Computed values

When Nb7Co6 [R-3m] (-2% biaxial strain in the (0001) plane) is calculated with PET-MAD-S 1.6 (machine-learned potential), the volume is 14 Å³ per atom.
We ran LDA on AgCu3Ni2Sn2 [Amm2] (at 16 GPa) and found that its volume is 13 Å³ per atom.
We ran PBE+D3(BJ) on PbIn₄Te₇ (lead indium telluride) [P3̄m1, no. 164] and found that its volume is 31 Å³ per atom.
We ran PET-OMat-S (machine-learned potential) on MgVHg6 [P-6m2] (remark: doubtful: it relaxed to a cell whose proportions differ from the given one's by over 8%) and found that its volume is 22 Å³ per atom.
When YScGa₄N₆ (yttrium scandium gallium nitride) [Cm, no. 8] (+1.6% biaxial strain in the (100) plane) is calculated with PBEsol, the volume is 13 Å³ per atom.
We ran rev-vdW-DF2 on In₂SeS [Pm, no. 6] and found that its volume is 28 Å³ per atom.
We ran PBE+D3 on ZnHgSeTe [Pmm2, no. 25] (-1% biaxial strain in the (100) plane) and found that its volume is 28 Å³ per atom.
When Pt₄GeSi₃ [Pm, no. 6] (+0.8% uniaxial strain along [010]) is calculated with PBE, the volume is 16 Å³ per atom.
When Pt5InP [P4/mmm] is calculated with PBE, the volume is 16 Å³ per atom.
When In₃GaO₆ (indium gallium oxide) [R3, no. 146] (-1.6% biaxial strain in the (0001) plane) is calculated with PBE, the volume is 12 Å³ per atom.
When ZrSiO₄ (zirconium(IV) silicate) [P2₁/m, no. 11] is calculated with PBEsol, the volume is 11 Å³ per atom. In experiments on ZrSiO4 (I41/amd), the volume is 10.94 Å³/atom (diffraction).
We ran PBE on NiPt₃GeSi₃ [Pm, no. 6] (-1.2% biaxial strain in the (010) plane) and found that its volume is 15 Å³ per atom.
When intermetallic V₃Mn₃Sn₂ [Amm2, no. 38] (-0.8% biaxial strain in the (001) plane) is calculated with PBEsol, the volume is 14 Å³ per atom.
We ran r2SCAN on galena (lead monosulfide) and found that its volume is 27 Å³ per atom. Experimentally, it has a volume of 26.06 Å³/atom (250 K, diffraction).
When Ga2AlBAs4 [Pm] (+0.75% uniaxial strain along [100]) is calculated with PBE, the volume is 21 Å³ per atom.
When PdNiGe₂ (palladium nickel germanide) [Pmn2₁, no. 31] (-0.5% uniaxial strain along [100]) is calculated with PET-MAD-S 1.6 (machine-learned potential), the volume is 15 Å³ per atom.